{"compound": "triclinic YIn2Ga9N12", "space_group": "P1, no. 1", "system": "(010) in-plane biaxial strain of +3%", "method": "DFT (PBE)", "remark": "doubtful", "directionally averaged hole effective mass (harmonic mean) [m_e]": 0.327}
{"compound": "orthorhombic Ti2CoNiSi2", "space_group": "Amm2, no. 38", "method": "DFT (PBEsol)", "V/N [Å³ per atom]": 12.7}
{"compound": "In3GaP4", "space_group": "Amm2", "system": "-1.5% biaxial strain in the (001) plane", "method": "GLLB-SC", "directionally averaged hole effective mass (harmonic mean) [m_e]": 0.210}
{"compound": "Sb2S3", "system": "sheet, +0.75% biaxial strain in its plane", "method": "DFT (PBEsol)", "EA [eV]": 4.31}
{"compound": "monoclinic LuGaO3", "space_group": "C2/m, no. 12", "method": "DFT (PBE)", "crystal density [g/cm³]": 7.387, "nearest-neighbor distance averaged over all atoms [angstrom]": 1.927, "length of lattice vector a [angstrom]": 13.23, "lattice parameter b [angstrom]": 3.313, "unit-cell edge length c [angstrom]": 6.120, "β (conventional cell) [degrees]": 101.2, "expt.": "LuGaO3 (phase not stated): density 8.8 g/cm³"}
{"compound": "spinel MnRh2O4", "system": "(001) in-plane biaxial strain of -2.4%", "method": "CHGNet 0.3.0 (machine-learned potential)", "strain energy per atom [meV/atom]": 2.750, "mean biaxial stress (tension positive) [GPa]": -1.823}
{"compound": "orthorhombic ordered Sn0.5Ge0.5Se0.5Te0.5", "space_group": "Pmm2, no. 25", "method": "DFT (PBE)", "V/N [Å³ per atom]": 29.4}
{"compound": "tetragonal ordered Si1.5Sn0.5C", "space_group": "I-4m2, no. 119", "system": "under 5 GPa pressure", "method": "DFT (PBE)", "length of lattice vector a [angstrom]": 3.018, "unit-cell edge length c [angstrom]": 19.55, "crystal density [g/cm³]": 4.235, "nearest-neighbor distance averaged over all atoms [angstrom]": 2.060, "minimum first-shell coordination distance d_min of Si [angstrom]": 1.865, "maximum distance from Si to its first-shell neighbors [angstrom]": 1.873}
{"compound": "orthorhombic SrRuS3", "space_group": "Imma, no. 74", "method": "DFT (PBEsol)", "net magnetization [μ_B/atom]": 0.32}
{"compound": "NbBi", "space_group": "I41md", "system": "+1.6% biaxial strain in the (001) plane, other dimensions held", "method": "DFT-LDA", "remark": "without LO-TO splitting", "highest phonon wavenumber at q = 0 (without LO–TO splitting) [1/cm]": 200}
{"compound": "tetragonal Zr2N2O", "space_group": "I4/mmm, no. 139", "system": "under 4.5 GPa pressure", "method": "DFT (PBEsol)", "length of lattice vector a [angstrom]": 3.946, "unit-cell edge length c [angstrom]": 10.97, "crystal density [g/cm³]": 4.403, "nearest-neighbor distance averaged over all atoms [angstrom]": 2.018, "minimum first-shell coordination distance d_min of N [angstrom]": 2.129, "maximum distance from N to its first-shell neighbors [angstrom]": 2.129}
{"compound": "anti-CdI2-type Ta2C", "system": "under 10 GPa pressure", "method": "DFT-LDA", "D(E) averaged from about 0.2 eV below to about 0.2 eV above E_F [states/eV per atom]": 0.238}
{"compound": "monoclinic TlAu7O4", "space_group": "C2/m, no. 12", "method": "DFT (PBEsol)", "conduction-band effective mass [m_e]": 0.40}
{"compound": "monoclinic ordered SnS1.25Se0.75", "space_group": "Cm, no. 8", "method": "PET-OMat-S (machine-learned potential)", "V/N [Å³ per atom]": 25.6}
{"compound": "hexagonal CuNi3In2", "space_group": "P-6m2, no. 187", "system": "(0001) in-plane biaxial strain of +0.5%", "method": "DFT (PBE)", "D(E) averaged from about 0.2 eV below to about 0.2 eV above E_F [states/eV per atom]": 0.486}
{"compound": "Ga3As2Sb", "space_group": "I-4m2", "method": "DFT (PBE)", "length of lattice vector a [angstrom]": 4.192, "unit-cell edge length c [angstrom]": 17.70, "crystal density [g/cm³]": 5.132, "nearest-neighbor distance averaged over all atoms [angstrom]": 2.545}
{"compound": "CuPt7", "space_group": "Fm-3m", "system": "-0.5% uniaxial strain along [110]", "method": "EAM (force field)", "strain energy per atom [meV/atom]": 0.252, "tension-positive uniaxial stress [GPa]": -1.119}
{"compound": "cubic Cu2AuIn", "space_group": "F-43m, no. 216", "system": "under 4 GPa pressure", "method": "DFT (PBEsol)", "D(E) averaged from about 0.2 eV below to about 0.2 eV above E_F [states/eV per atom]": 0.258, "Fermi-surface average of v_F [10⁵ m/s]": 12.96}
{"compound": "cinnabar-type HgTe", "system": "(0001) in-plane biaxial strain of -1%", "method": "DFT (PBE)", "length of lattice vector a [angstrom]": 4.708, "unit-cell edge length c [angstrom]": 10.48, "crystal density [g/cm³]": 8.127, "nearest-neighbor distance averaged over all atoms [angstrom]": 2.743, "minimum first-shell coordination distance d_min of Hg [angstrom]": 2.743, "maximum distance from Hg to its first-shell neighbors [angstrom]": 2.743, "expt.": "unstrained HgTe (coloradoite, F-43m): density 8.0855 g/cm³ (X-ray)"}
{"compound": "tetragonal GaGe", "space_group": "I-4m2, no. 119", "method": "r2SCAN meta-GGA", "D(E) averaged from about 0.2 eV below to about 0.2 eV above E_F [states/eV per atom]": 0.416}
{"compound": "monoclinic ordered Hf0.25Ti0.75Si0.5Ge0.5", "space_group": "Pm, no. 6", "method": "DFT (PBE)", "V/N [Å³ per atom]": 16.3}
{"compound": "rhombohedral NaAsSe2", "space_group": "R-3m, no. 166", "method": "DFT (PBEsol)", "modulus of rigidity (Hill average) [GPa]": 27.54, "modulus of elasticity (Hill average) [GPa]": 68.58, "single-crystal elastic constant C11 [GPa]": 95.80, "single-crystal elastic constant C12 [GPa]": 23.59, "single-crystal elastic constant C13 [GPa]": 25.99}
{"compound": "NbVO5", "space_group": "Cm", "method": "DFT (PBEsol)", "length of lattice vector a [angstrom]": 12.25, "lattice parameter b [angstrom]": 3.698, "crystal density [g/cm³]": 4.091, "nearest-neighbor distance averaged over all atoms [angstrom]": 1.758, "β (conventional cell) [degrees]": 90.81, "maximum distance from V to its first-shell neighbors [angstrom]": 2.048}
{"compound": "rock salt PbS", "system": "under 2 GPa pressure", "method": "AM05", "directionally averaged hole effective mass (harmonic mean) [m_e]": 0.106, "expt.": "PbS (Fm-3m) at ambient pressure: hole mass 0.1 m_e"}
{"compound": "rhombohedral Li2NbBiO6", "space_group": "R3, no. 146", "system": "(0001) in-plane biaxial strain of +1.5%", "method": "DFT (PBEsol)", "strain energy per atom [meV/atom]": 3.407, "mean biaxial stress (tension positive) [GPa]": 3.464}
{"compound": "tetragonal Au3PTe4", "space_group": "I-42m, no. 121", "method": "r2SCAN meta-GGA", "D(E) averaged from about 0.2 eV below to about 0.2 eV above E_F [states/eV per atom]": 0.278}
{"compound": "H2TaNbO6", "space_group": "R3", "method": "DFT (PBE)", "calculated minimum direct band gap [eV]": 2.873}
{"compound": "tetragonal Ni2NCl", "space_group": "P-4m2, no. 115", "method": "DFT (PBEsol)", "D(E) averaged from about 0.2 eV below to about 0.2 eV above E_F [states/eV per atom]": 0.545, "Fermi-surface average of v_F [10⁵ m/s]": 1.457, "modulus of rigidity (Hill average) [GPa]": 26.92, "modulus of elasticity (Hill average) [GPa]": 74.60, "single-crystal elastic constant C11 [GPa]": 177.4, "single-crystal elastic constant C12 [GPa]": 22.73}
{"compound": "tetragonal MoTaW2", "space_group": "P4/mmm, no. 123", "method": "SevenNet-0 (machine-learned potential)", "E_f [eV atom⁻¹]": -0.17}
{"compound": "Ir4SiGe3", "space_group": "I4mm", "method": "MACE-MPA-0 (machine-learned potential)", "single-crystal elastic constant C11 [GPa]": 288.7, "single-crystal elastic constant C12 [GPa]": 124.3, "single-crystal elastic constant C13 [GPa]": 157.6, "single-crystal elastic constant C33 [GPa]": 289.1, "single-crystal elastic constant C44 [GPa]": 39.75}
{"compound": "gamma-TaNO", "system": "(001) in-plane biaxial strain of +2%", "method": "PET-OMAD-S (machine-learned potential)", "V/N [Å³ per atom]": 13.8, "expt.": "unstrained TaNO (C2/m): volume 13.51 Å³/atom (diffraction)"}
{"compound": "InTe", "system": "sheet", "method": "MACE-MPA-0+D3(BJ) (machine-learned potential)", "mean in-plane stiffness (2D Young's modulus) [N/m]": 38.47}